Simulation summary

At the DFT-PBEsol level, C40 CrSi2 in P6222 (-1% uniaxial strain along [0001]) shows a cell volume per atom of 11.5 A^3/atom. Experiment gives unstrained CrSi2 (P6422) a volume of 12.02 Å³/atom (diffraction).
According to DFT-r2SCAN, Mg₄MnCd₃S₄Te₄ in No. 8 (+4.5% [010] uniaxial strain) has a cell volume per atom of 28.7 A^3/atom.
According to vdW-DF-C09, Sr₄AuZn₃ in No. 25 (-3% (001) biaxial strain) has a cell volume per atom of 28.2 A^3/atom.
According to DFT-r2SCAN, Ni₃CuAl₄ in No. 10 has a cell volume per atom of 12.2 A^3/atom.
According to optPBE-vdW, Nb2Ni in Cmmm (Amm2 order) has a cell volume per atom of 15.8 A^3/atom.
At the DFT-r2SCAN level, Ca₃LaSe₄ in No. 65 shows a cell volume per atom of 26.8 A^3/atom.
At the DFT-r2SCAN level, Nb₃Si₄C₇ in No. 160 shows a cell volume per atom of 12.0 A^3/atom.
At the DFT-PBEsol level, CuAg₅ in No. 65 (-1.5% (001) biaxial strain) shows a cell volume per atom of 15.7 A^3/atom.
At the rVV10 level, Sn₄TiSSe₉ in No. 156 shows a cell volume per atom of 26.0 A^3/atom.
At the EAM (force field) level, MoPt₃ in No. 194 shows a cell volume per atom of 15.5 A^3/atom.
According to DFT-PBEsol, 4H-GeC in No. 186 (-3% [0001] uniaxial strain) has a cell volume per atom of 11.6 A^3/atom.
At the PET-MAD-S 1.6+D3(BJ) (machine-learned potential) level, As₂O₅ in No. 194 shows a cell volume per atom of 16.8 A^3/atom. In the lab, As2O5 (P212121) shows a volume of 12.07 Å³/atom (diffraction).
According to r2SCAN+D3(BJ), Bi₃InS₆ in No. 160 has a cell volume per atom of 25.1 A^3/atom.
According to PET-OMAD-S (machine-learned potential), CoCuAl₂ in No. 139 (+1% [110] uniaxial strain) has a cell volume per atom of 12.0 A^3/atom.
According to WC, B2Al2NP3 in P3m1 has a cell volume per atom of 13.4 A^3/atom.
At the DFT-r2SCAN level, Sc₂GeSe₄ in No. 2 shows a cell volume per atom of 24.3 A^3/atom.
At the PET-OMat-S+D3(BJ) (machine-learned potential) level, C20H17ClN2O4 in P1 shows a cell volume per atom of 9.8 A^3/atom. When it is measured, the volume is 10.29 Å³/atom (296 K, diffraction).
According to SevenNet-0 (machine-learned potential), HfZrTi2O8 in Cm has a cell volume per atom of 13.3 A^3/atom.
At the MACE-MPA-0 (machine-learned potential) level, In₅Ga₂BN₈ in No. 156 shows a cell volume per atom of 13.8 A^3/atom.
According to MACE-MPA-0 (machine-learned potential), fluorite-type PtAl₂ (-1% [111] uniaxial strain) has a cell volume per atom of 17.3 A^3/atom. Experimentally, unstrained PtAl2 (Fm-3m) has a volume of 17.20 Å³/atom (diffraction).
According to MACE-MPA-0 (machine-learned potential), YPO₄ in No. 180 has a cell volume per atom of 20.7 A^3/atom. In the lab, YPO4 (I41/amd) shows a volume of 11.87 Å³/atom (diffraction).
According to DFT-PBEsol, BeTl₂GeTe₄ in No. 42 has a cell volume per atom of 28.0 A^3/atom.
According to DFT-r2SCAN, Nb₆Pd₇ in No. 166 has a cell volume per atom of 16.4 A^3/atom.
At the PET-OMat-S (machine-learned potential) level, CaFe₂C₂ in No. 139 shows a cell volume per atom of 11.8 A^3/atom.